Computed values

MoTiSe3Te (space group Cm) / r²SCAN+rVV10 / mass density: 6.242 g cm⁻³ / average nearest-neighbor distance: 2.564 angstrom / unit-cell parameter a: 14.20 angstrom / lattice parameter b: 3.475 angstrom / cell length c: 6.030 angstrom / conventional unit cell angle β: 114.6 deg
HgZnBeSe₃ (space group Cm) / HSE / mass density: 6.255 g cm⁻³ / average nearest-neighbor distance: 2.345 angstrom / unit-cell parameter a: 13.26 angstrom / lattice parameter b: 3.960 angstrom / cell length c: 5.739 angstrom / conventional unit cell angle β: 115.6 deg
alpha-CO (space group P213), -2.4% uniaxial strain along [001] / HSE06+D3 / mass density: 1.049 g cm⁻³ / average nearest-neighbor distance: 1.131 angstrom [lab value: unstrained CO (solid, P213): density = 1.05 g/cm³ (corrected to 0 K)]
Cu₃LiNa₂Ge₆ (space group R32) / r²SCAN / mass density: 4.432 g cm⁻³ / average nearest-neighbor distance: 2.568 angstrom / unit-cell parameter a: 6.772 angstrom / cell length c: 19.22 angstrom / mean distance between the Ge site and its first-shell neighbors: 2.469 angstrom
Cu₂YP₂Te₂O₄ (space group I4/mmm) / r²SCAN+D3(BJ) / mass density: 5.817 g cm⁻³ / average nearest-neighbor distance: 2.204 angstrom / unit-cell parameter a: 3.623 angstrom / cell length c: 25.98 angstrom / mean bond length between the P site and its 4 nearest neighbours: 1.939 angstrom
AuHfB₄ (space group P6/mmm) / r²SCAN / mass density: 11.08 g cm⁻³ / average nearest-neighbor distance: 2.063 angstrom / unit-cell parameter a: 3.109 angstrom / cell length c: 7.498 angstrom / mean bond length between the Hf site and its 12 nearest neighbours: 2.467 angstrom
CuAlO2 (space group I-42d) / r²SCAN / mass density: 4.649 g cm⁻³ / average nearest-neighbor distance: 1.852 angstrom / unit-cell parameter a: 4.554 angstrom / cell length c: 8.439 angstrom / mean bond length between the Cu site and its 4 nearest neighbours: 2.116 angstrom [lab value: CuAlO2 (delafossite, R-3m): density = 5.06 g/cm³]
ReW2S2Se4 (space group P3m1) / r²SCAN+rVV10 / mass density: 8.326 g cm⁻³ / average nearest-neighbor distance: 2.485 angstrom / unit-cell parameter a: 3.301 angstrom / cell length c: 19.73 angstrom / mean bond length between the W site and its 6 nearest neighbours: 2.533 angstrom
PbAgSBr (space group P4/nmm) / r²SCAN+rVV10 / mass density: 5.100 g cm⁻³ / average nearest-neighbor distance: 2.677 angstrom / unit-cell parameter a: 4.559 angstrom / cell length c: 13.38 angstrom / mean bond length between the S site and its 4 nearest neighbours: 2.724 angstrom
Sn₂HgNa₆ (space group C2/m) / r²SCAN / mass density: 3.706 g cm⁻³ / average nearest-neighbor distance: 3.033 angstrom / unit-cell parameter a: 10.15 angstrom / lattice parameter b: 5.447 angstrom / cell length c: 9.407 angstrom / conventional unit cell angle β: 97.12 deg
Cu₂Se₃ (space group Cmcm) / r²SCAN+rVV10 / mass density: 5.662 g cm⁻³ / average nearest-neighbor distance: 2.388 angstrom / unit-cell parameter a: 6.298 angstrom / lattice parameter b: 12.83 angstrom / cell length c: 5.284 angstrom / mean bond length between the Cu site and its 4 nearest neighbours: 2.451 angstrom
epsilon-indium monoselenide / r²SCAN+D3(BJ) / mass density: 5.443 g cm⁻³ / average nearest-neighbor distance: 2.643 angstrom / unit-cell parameter a: 4.023 angstrom / cell length c: 16.88 angstrom / closest interatomic contact involving indium: 2.643 angstrom [lab value: a = 4.005, c = 16.64 Å (X-ray diffraction); InSe (phase not stated): density = 5.55 g/cm³]
CuMnLa₂Si₄ (space group Amm2) / r²SCAN / mass density: 5.483 g cm⁻³ / average nearest-neighbor distance: 2.590 angstrom / unit-cell parameter a: 4.133 angstrom / lattice parameter b: 4.384 angstrom / cell length c: 17.00 angstrom / mean bond length between the Mn site and its 5 nearest neighbours: 2.440 angstrom
Ag₂Tl₂SeS (space group Pmma) / r²SCAN / mass density: 8.168 g cm⁻³ / average nearest-neighbor distance: 2.876 angstrom
FeBr4 (space group I-42m) / r²SCAN+D3(BJ) / mass density: 4.135 g cm⁻³ / average nearest-neighbor distance: 2.292 angstrom / unit-cell parameter a: 5.343 angstrom / cell length c: 10.56 angstrom / mean distance between the Br site and its first-shell neighbors: 2.292 angstrom
Au₅Ba (space group P6/mmm) / r²SCAN / mass density: 13.35 g cm⁻³ / average nearest-neighbor distance: 2.894 angstrom / unit-cell parameter a: 4.673 angstrom / cell length c: 7.381 angstrom / mean distance between the Au site and its first-shell neighbors: 2.935 angstrom [lab value: a = 5.69, c = 4.54 Å (CaZn5 type)]
FeW₄ (space group I4/m) / r²SCAN / mass density: 17.26 g cm⁻³ / average nearest-neighbor distance: 2.688 angstrom / unit-cell parameter a: 6.952 angstrom / cell length c: 3.151 angstrom / mean bond length between the W site and its 14 nearest neighbours: 2.886 angstrom
CrMnCo4Al2 (space group P4/mmm) / GGA-PBEsol / mass density: 7.375 g cm⁻³ / average nearest-neighbor distance: 2.434 angstrom / unit-cell parameter a: 3.971 angstrom / cell length c: 5.662 angstrom / mean bond length between the Co site and its 8 nearest neighbours: 2.439 angstrom
Zr₃TiS₄Se₄ (space group P3m1) / r²SCAN+D3(BJ) / mass density: 4.551 g cm⁻³ / average nearest-neighbor distance: 2.588 angstrom / unit-cell parameter a: 3.579 angstrom / cell length c: 25.19 angstrom / mean bond length between the Zr site and its 6 nearest neighbours: 2.631 angstrom
AuCuTa₆ (space group P4/mmm) / r²SCAN / mass density: 16.27 g cm⁻³ / average nearest-neighbor distance: 2.804 angstrom / unit-cell parameter a: 3.339 angstrom / cell length c: 24.65 angstrom / mean bond length between the Cu site and its 14 nearest neighbours: 2.965 angstrom
Pt2Li (space group Fd-3m) / r²SCAN / mass density: 13.12 g cm⁻³ / average nearest-neighbor distance: 2.759 angstrom / unit-cell parameter a: 7.380 angstrom / mean bond length between the Li site and its 16 nearest neighbours: 3.094 angstrom [lab value: a = 7.6 Å (diffraction)]
PdBaO₃ (space group P6₃/mmc) / HSE / mass density: 6.555 g cm⁻³ / average nearest-neighbor distance: 2.166 angstrom / unit-cell parameter a: 5.706 angstrom / cell length c: 5.243 angstrom / mean bond length between the Pd site and its 6 nearest neighbours: 1.994 angstrom
PbBa₄Br₁₀ (space group I4/m) / HSE / mass density: 4.611 g cm⁻³ / average nearest-neighbor distance: 3.270 angstrom / unit-cell parameter a: 12.10 angstrom / cell length c: 7.655 angstrom / mean bond length between the Pb site and its 8 nearest neighbours: 3.233 angstrom
Cd₃Zn₂S₃Se₂ (space group Imm2) / HSE / mass density: 4.907 g cm⁻³ / average nearest-neighbor distance: 2.477 angstrom / unit-cell parameter a: 4.075 angstrom / lattice parameter b: 4.094 angstrom / cell length c: 29.29 angstrom / mean bond length between the Zn site and its 4 nearest neighbours: 2.410 angstrom